First-principles data

Calculations on a neutral O vacancy (site 3 of 4) in BaLaNiBiO6 (space group Cm) (30-atom cell, from the pure elements) with DFT-HSE06 (remark: doubtful: it includes the strain energy of another functional's geometry) yield an energy of formation of -2.74 eV. With DFT-HSE06, we obtain for a neutral silver antisite on the chromium site in intermetallic CrAg$_{7}$ (space group Fm-3m) (supercell size: 32 atoms) a near-Fermi-level density of states (DOS, window half-width ≈ 0.4 eV) of 0.251 states/eV per atom, a near-E$_{F}$ spin polarization of -5.04 %, a total spin moment m$_{s}$ of the cell of 13.8 μ_B and a largest atomic spin magnetic moment of 4.279 μ_B. Calculations on the (11-20) surface of LiBaP (space group P63/mmc) (9.0 Å film) with DFT-HSE06 yield a computed direct gap E$_{g}$,dir of 1.406 eV. With PET-OMAD-S (machine-learned potential), we obtain for ordered HgSe$_{0.2}$Te$_{0.8}$ (space group I-4) a formation energy of -0.14 eV per atom. Calculations on a neutral gold antisite on the rhodium site in intermetallic Mg$_{4}$RhPd$_{2}$Au (space group R-3m) (32-atom cell, chemical potentials of the pure elements) with DFT-r2SCAN (remark: doubtful) yield an energy of formation of -0.28 eV. With DFT-PBEsol, we obtain for Fe2MnGeN (space group I4/mcm) a computed VBM–CBM gap of 0.00 eV. With DFT-r2SCAN, we obtain for the (010) intermetallic CaNi$_{2}$In$_{2}$ surface (space group C2/m) (thickness t = 7.9 Å) a work function φ of 3.80 eV. Calculations on the (0001) intermetallic Co$_{3}$PtNi$_{3}$ surface (space group P6$_{3}$/m) (thickness t = 6.1 Å) with DFT-r2SCAN yield a near-Fermi-level density of states (DOS, window half-width ≈ 0.2 eV) of 1.065 states/eV per atom, a near-E$_{F}$ spin polarization of -69.82 % and a largest atomic spin magnetic moment of 2.113 μ_B. Calculations on the (110) intermetallic Hf$_{3}$Mn$_{2}$Ir surface (space group P4/mmm) (thickness t = 8.9 Å) with DFT-PBEsol yield a near-Fermi-level density of states (DOS, window half-width ≈ 0.2 eV) of 0.910 states/eV per atom, a near-E$_{F}$ spin polarization of -57.06 % and a largest atomic spin magnetic moment of 2.487 μ_B. With DFT-r2SCAN, we obtain for a (11-20) slab of FrKCl$_{2}$ (francium potassium chloride) (space group R-3m) (thickness t = 11.7 Å) an electron affinity χ of 1.09 eV. With vdW-DF3-opt2, we obtain for Mg substituting for In in RuIn2 (space group P4/mmm) (1 in 16) (remark: doubtful: it includes the strain energy of another functional's geometry) a substitution energy of -0.21 eV. With r2SCAN+D3(BJ)-ATM, we obtain for PdF$_{4}$ (palladium fluoride) (space group Cmce) an atomic volume of 12.0 A^3/atom. Measurements on PdF4 (Fdd2) find a volume of 12.57 Å³/atom (diffraction).